1. TaNbN2 (P4/mmm, tetragonal), keeping the TaNbC2 lattice: DFT-r2SCAN mean nearest-neighbour (NN) spacing 2.229 Å, mean distance between the nitrogen site and the 6 closest atoms 2.236 Å
2. CuAlTe2 (copper aluminum ditelluride) (R-3m, rhombohedral): DFT-PBEsol (remark: without LO-TO splitting) highest-frequency Γ mode without LO–TO splitting 308 cm⁻¹
3. CdSe (cadmium selenide) (P6_3/mmc, hexagonal): DFT-PBE energy difference ΔE with respect to the wurtzite phase 176.3 meV per atom
4. zinc-blende mercury telluride: DFT-r2SCAN volume 35.6 Å³ per atom; vs experimental value: volume = 33.50 Å³/atom (diffraction)